First-principles data

Formula	Space group	Case	Functional	Remark	Result	measured
rutile germanium dioxide	-	-	HSE06@PBE	-	theoretical smallest valence-to-conduction band gap at the same k-point 2.926 eV	band gap 4.68 eV (rutile)
cubic Laves phase Cu₂Mg	-	at 10 GPa	EAM (force field)	without LO-TO splitting	highest Γ-point phonon frequency 337 cm-1	-
NiFe₄Li₃O₈	C2/m	-	PBE+U	-	cell parameter a 10.42 angstrom; length of lattice vector b 5.924 angstrom; cell parameter along the c axis 5.945 angstrom; lattice angle β of the conventional cell 124.6 °	-
Sn₃Ge₂SiN₈	C2/m	+1% uniaxial strain along [001]	PET-OMat-S (machine-learned potential)	-	mean atomic volume 12 A^3/atom	-
B2 RhAl	Pm-3m	at 10 GPa	PBEsol	-	electronic DOS in a window of about ±0.2 eV centered on the Fermi energy 0.247 states/eV per atom; Fermi velocity averaged over the Fermi surface 6.022 10⁵ m/s	-
Sn₂TiS₂Se₄	P3m1	-	HSEsol	doubtful: the step to a band edge, which was taken from another method's bands, may not hold here	theoretical bandgap energy 0.5 eV	-
Ga₂In₃P₃As₂	Imm2	-	PBE	-	formation energy per atom -0.3 eV/atom	-
La₂NP	R-3m	-0.5% biaxial strain in the (0001) plane	PET-OMAD-S (machine-learned potential)	-	lowest zone-center optical phonon frequency (negative if imaginary) -61.95 cm-1	-
Li2GeMoO6	R-3	+4.5% shear strain between [11-20] and [1-100]	WC	-	theoretical bandgap energy 2.2 eV	-
Zn₂AsBr	R3m	+1.5% uniaxial strain along [11-20]	LDA	-	avg. transverse strain εT -0.520 %	-
Ga4N3Cl3	-	sheet	HSE06@PBE	doubtful	ionization potential 7.5 eV	-
Mg2ZnCl6	C2/m	-	MACE-MPA-0+D3(BJ) (machine-learned potential)	without LO-TO splitting	highest Γ-point phonon frequency 309 cm-1	-
niobium	Im-3m	-	PBEsol	-	B0 184 GPa	bulk modulus 168 GPa (bcc, 293 K, adiabatic)
Ni₂PdSi₆	I4/mmm	at 4.5 GPa	revTPSS	-	electronic DOS in a window of about ±0.2 eV centered on the Fermi energy 0.317 states/eV per atom	-
alpha-cristobalite silica	P4₁2₁2	-	MACE-MPA-0+D3(BJ) (machine-learned potential)	-	mean atomic volume 14 A^3/atom	volume 14.11 Å³/atom (10 K, diffraction)
cerium monosulfide	Fm-3m	-	PBE+D3	doubtful	electronic DOS in a window of about ±0.2 eV centered on the Fermi energy 2.376 states/eV per atom	-
RuCoAl2	P4/mmm	at 6 GPa	PBEsol	-	relative volume change -2.736 %	-
zinc metastannate	R3c	-	rigid-ion Morse (force field)	-	mean atomic volume 11 A^3/atom	-
CdGePBi	R3m	-	r²SCAN	-	Fermi velocity averaged over the Fermi surface 9.638 10⁵ m/s	-
LaScAl2O6	R32	-	PBEsol	without LO-TO splitting	highest Γ-point phonon frequency 761 cm-1	-
Al₅Ni	C2/m	+3% biaxial strain in the (001) plane	PET-OMat-S (machine-learned potential)	-	strain energy per atom 7.658 meV atom⁻¹; average in-plane normal stress (+ tensile, − compressive) 2.521 GPa	-
MgCdZn2O4	P3m1	-	PBE	-	mean atomic volume 13 A^3/atom	-
Fe₂GeSi	P2₁	-	PBE	-	mean atomic volume 12 A^3/atom	-
distrontium cuprate	Immm	+1.5% uniaxial strain along [010]	PBEsol	-	theoretical bandgap energy 0.0 eV	unstrained Sr2CuO3 (single-chain cuprate, Immm): band gap 1.5 eV